DFT results

* LiPbN [P42/mmc], at 6 GPa: DFT-PBE calculated band gap 0.00 eV
* O6Pb2TiZr [Pmm2]: DFT-PBE calculated band gap 2.40 eV
* B2GaN4Sc [Amm2]: DFT-PBEsol calculated band gap 1.90 eV
* h-MgO [P6_3/mmc]: PBE+D3(BJ) calculated band gap 3.45 eV; vs expt.: MgO (rock salt, Fm-3m): band gap 7.7 eV
* 3C-CSi [F-43m], (001) in-plane biaxial strain of +1.5%, no out-of-plane cell relaxation: GW (G0W0@LDA) calculated band gap 2.13 eV; vs expt.: unstrained CSi (3C, F-43m): band gap 2.36 eV (approximate)
* half-Heusler AsCoTi, at 2.5 GPa: DFT-HSE06 calculated band gap 1.84 eV
* F6PtZn [R-3], under uniaxial strain of -1% in the [11-20] direction: HSE06@PBE calculated band gap 4.34 eV
* LiNaNb2O6 [R3]: DFT-PBE calculated band gap 3.24 eV
* GeIn2O7Si [Cm], +2.4% equibiaxial strain in (001): SCAN calculated band gap 2.82 eV
* HfSn3S3Se5 [P3m1]: r²SCAN+rVV10 calculated band gap 0.87 eV
* spinel Cr2O4Zn, -1.2% equibiaxial strain in (001): DFT-r2SCAN (remark: not the ground state) calculated band gap 2.07 eV
* Ge4N8SiSn [R3m], +1% equibiaxial strain in (0001): DFT-PBEsol calculated band gap 1.45 eV
* Fe4MnV [P-6m2], +3% equibiaxial strain in (0001): rev-vdW-DF2 (remark: doubtful) calculated band gap 0.00 eV
* hexagonal GeO2: HSE06@PBE calculated band gap 5.26 eV; vs expt.: band gap 6.6 eV (hexagonal, quartz type)
* zinc-blende CuI, -0.75% equibiaxial strain in (111): GW (G0W0@PBEsol) calculated band gap 2.16 eV; vs expt.: unstrained CuI (F-43m): band gap 2.95 eV
* PdPtTe4 [C2/m], +0.8% equibiaxial strain in (001): optB88-vdW calculated band gap 0.00 eV
* HfS6Zr2, two-dimensional crystal, uniaxially strained in-plane by +1.5%, normal to a shortest lattice vector: HSE06@PBE calculated band gap 2.12 eV
* zinc-blende CdTe, lattice parameters set to HgTe values: PBEsol+D3(BJ) calculated band gap 0.80 eV; vs expt.: unstrained CdTe (β, F-43m): band gap 1.44 eV (300 K)
* Cr3NZn [Pm-3m]: DFT-PBE calculated band gap 0.00 eV
* α-Sn2P2O7 [P21/c], +3% biaxial strain in the (001) plane: PBE0@PBE calculated band gap 5.17 eV
* Fe7CoPdNi5 [P4mm]: vdW-DF-C09 calculated band gap 0.00 eV
* GaN3Sc2 [I4/mmm], lattice parameters set to Sc2InN3 values: SCAN calculated band gap 1.01 eV
* SrInGe [Pnma], +3% uniaxial strain along [100]: DFT-r2SCAN calculated band gap 0.00 eV
* GaN [P6_3/mmc]: DFT-r2SCAN calculated band gap 1.78 eV; vs expt.: GaN (hexagonal, P63mc): band gap 3.4 eV